ScGaAs2 (space group P3m1) by RPBE → reciprocal of the direction-averaged inverse hole effective mass 0.219 m_0
monoclinic LuTiSi2O7 (space group #15) by SevenNet-l3i5 (machine-learned potential) (remark: without LO-TO splitting) → highest phonon wavenumber at q = 0 (without LO–TO splitting) 1127 1/cm
trigonal Mo3Re7 (space group #156) by DFT-PBEsol → average volume per atom 14.9 A^3/atom
monoclinic ordered Hf0.75Zr0.25N (space group #12), ε_[010] = -3%, uniaxial by PET-OMat-S (machine-learned potential) → average volume per atom 11.6 A^3/atom
triclinic Re2O4Cl5 (space group #1), +1.5% biaxial (001) strain at constant perpendicular cell length by DFT-PBEsol → net magnetic moment μ 0.09 Bohr magnetons per atom
monoclinic ZrTi3Si3Ge (space group #6), ε_biax = +1.2% in the (001) plane by DFT (LDA) → density of states within about 0.2 eV of the Fermi energy 0.389 states/eV per atom
TiSnSSe3, sheet, uniaxial Δa/a_0 = +2%, with a the shortest lattice vector by DFT-PBE (remark: without LO-TO splitting) → highest phonon wavenumber at q = 0 (without LO–TO splitting) 321 1/cm
rhombohedral Li4MnCo3O8 (space group #166) by DFT-PBE (remark: doubtful: the average over energy may be far from the value at the Fermi level itself, and can even change the other way) → density of states within about 0.4 eV of the Fermi energy 0.266 states/eV per atom, spin polarization P close to the Fermi level -74.03 %
Au by DFT (LDA) → bulk modulus 195 GPa [experiment: bulk modulus 169 GPa (polycrystal, hard-drawn)]
SmRuSi (space group P4/nmm), +0.8% biaxial strain in the (001) plane by LDA (VWN) → net magnetic moment μ 2.00 Bohr magnetons per atom [experiment: unstrained SmRuSi (P4/nmm): saturation moment per atom 0.05 μB (magnetization)]
Li3Al2Bi2 (space group C2/m) by PET-OMAD-S (machine-learned potential) → average volume per atom 22.7 A^3/atom
Pb4SSe2Te (space group Pmmm) by DFT (LDA) (remark: doubtful: it includes the strain energy of another functional's geometry) → ΔH_f -0.48 eV atom⁻¹
cubic Sc3La (space group #225) by DFT-r2SCAN → average volume per atom 27.7 A^3/atom
tetragonal Zn3Pb5O8 (space group #99) by MACE-MPA-0+D3(BJ) (machine-learned potential) → ΔH_f -1.22 eV atom⁻¹
SrAl2HfO6 (space group Imm2), +1.6% biaxial strain in the (001) plane by DFT-PBE → largest Sr–ligand distance in the first coordination shell 2.528 Å, relative change in the (001) interplanar spacing -0.856 %
CdZn2Sn (space group F-43m) by PET-OMat-S (machine-learned potential) → average volume per atom 21.4 A^3/atom
orthorhombic Sn2SiGeO8 (space group #44) by HSE06@PBE → calculated band gap E_g 3.62 eV
orthorhombic Co5PdGe2Si (space group #38), pressurized to 3 GPa by DFT-PBEsol → net magnetic moment μ 0.43 Bohr magnetons per atom
rhombohedral HfCrCN (space group #160), fixed HfWCN cell by SCAN → density of states within about 0.2 eV of the Fermi energy 0.179 states/eV per atom, Fermi-surface average of v_F 4.126 10⁵ m/s, spin polarization P close to the Fermi level 46.12 %, highest spin moment of any atom 2.806 μ_B
trigonal Fe6SnPb2Si3 (space group #156) by PET-OMat-S (machine-learned potential) → minimum optical phonon frequency ω_min at the Γ point (imaginary modes negative) 54.34 1/cm
RuCoSi4 (space group R-3m) by DFT (LDA) → ΔH_f -0.46 eV atom⁻¹
tetragonal BaPbSn2O6 (space group #123), ε_[001] = -0.5%, uniaxial by DFT-PBE (remark: doubtful) → reciprocal of the direction-averaged inverse hole effective mass 1.304 m_0
monoclinic InGaAl2O6 (space group #8), ε_biax = -3% in the (010) plane by DFT-HSE06 → calculated band gap E_g 4.94 eV
rhombohedral Mg2LaTaO6 (space group #148), ε_biax = +1% in the (0001) plane by DFT-PBEsol (remark: doubtful) → reciprocal of the direction-averaged inverse hole effective mass 1.422 m_0
PbSnF4 (space group C2221) by HSE06@PBE → calculated direct band gap 4.125 eV [experiment: PbSnF4 (fluorite, Fm-3m): band gap 3.5 eV (quenched to room temperature)]
TiTaSi4 (space group F222) by DFT-PBE → ΔH_f -0.52 eV atom⁻¹
fluorite-type CoSi2 (space group Fm-3m), +1% biaxial strain in the (001) plane by GFN1-xTB (tight binding) → elastic strain energy 1.424 meV per atom, mean in-plane normal stress in the tension-positive convention 1.616 GPa
hexagonal Be3La2P4 (space group #187) by DFT-PBE (remark: without LO-TO splitting) → highest phonon wavenumber at q = 0 (without LO–TO splitting) 699 1/cm
monoclinic MgGeC2N4 (space group #12) by DFT-PBE → effective mass of electrons 0.38 m_0
trigonal RhCo4Ni (space group #156), pressurized to 2 GPa by DFT-PBEsol → density of states within about 0.2 eV of the Fermi energy 1.265 states/eV per atom, spin polarization P close to the Fermi level -44.39 %, highest spin moment of any atom 1.697 μ_B
orthorhombic ordered Mg0.5Zn0.5O (space group #65), ε_biax = -0.8% in the (001) plane by DFT-PBE → average volume per atom 12.7 A^3/atom
α-cristobalite GeO2, ε_[110] = +1%, uniaxial by DFT-PBEsol → average volume per atom 14.9 A^3/atom [experiment: unstrained GeO2 (P42/mnm): volume 9.23 Å³/atom (diffraction)]